{"compound": "α-Si3N4", "space_group": "P31c", "system": "neutral N vacancy (site 4 of 4), 28-atom cell", "experiment": "undoped Si3N4 (P31c): optical gap 5.6 eV (powder, diffuse reflectance edge)", "method": "GGA-PBEsol", "computed width of the largest electronic gap close to E_F [eV]": 2.771, "computed energy gap between occupied and unoccupied states [eV]": 0.000}
{"compound": "MoSSe", "space_group": "P-6m2", "system": "neutral Mo-on-S antisite, 24-atom cell", "experiment": "MoSSe (P3m1): optical gap 1.78 eV (film, 1 layer, 0 K, photoluminescence of the neutral exciton)", "method": "PBE0@PBE", "computed width of the largest electronic gap close to E_F [eV]": 1.362, "computed energy gap between occupied and unoccupied states [eV]": 1.362, "cell spin magnetic moment [Bohr magnetons]": 2, "maximum atom-resolved spin moment [Bohr magnetons]": 1.675}
{"compound": "tetragonal LaOCl", "space_group": "P4/nmm", "method": "GGA-PBE", "computed width of the largest electronic gap close to E_F [eV]": 4.100, "computed energy gap between occupied and unoccupied states [eV]": 4.100}
{"compound": "GeSiO4", "space_group": "P-421m, No. 113", "system": "neutral V_{Si}, 24-site supercell", "method": "vdW-DF-C09", "remark": "doubtful: the moment doesn't fit the electron count, so bands are partly filled on this k-mesh", "computed width of the largest electronic gap close to E_F [eV]": 2.792, "computed energy gap between occupied and unoccupied states [eV]": 0.000}
{"compound": "monoclinic HfO2", "space_group": "P21/c", "system": "neutral O interstitial, 24-atom cell", "experiment": "undoped HfO2 (monoclinic, P21/c): band gap 5.8 eV", "method": "r²SCAN", "computed width of the largest electronic gap close to E_F [eV]": 4.275, "computed energy gap between occupied and unoccupied states [eV]": 4.275}
{"compound": "rock-salt PbSe", "space_group": "Fm-3m", "system": "neutral Pb-on-Se antisite, 32-atom cell", "experiment": "undoped PbSe (Fm-3m): band gap 0.27 eV (powder, diffuse reflectance)", "method": "mBJ", "remark": "doubtful: the k-points may have missed a band edge, or a crossing of bands", "computed width of the largest electronic gap close to E_F [eV]": 0.529}
{"compound": "Cd5ZnS3Se3", "space_group": "P3m1, No. 156", "system": "neutral Li_{i}, 48-site supercell", "method": "r²SCAN", "computed width of the largest electronic gap close to E_F [eV]": 1.278, "computed energy gap between occupied and unoccupied states [eV]": 0.000}
{"compound": "lutetium arsenate (LuAsO4)", "space_group": "I41/amd, No. 141", "system": "Ge_{As}, on 1 of 8 sublattice sites", "method": "PBE0", "computed width of the largest electronic gap close to E_F [eV]": 5.059, "computed energy gap between occupied and unoccupied states [eV]": 1.260, "cell spin magnetic moment [Bohr magnetons]": 1, "maximum atom-resolved spin moment [Bohr magnetons]": 0.199}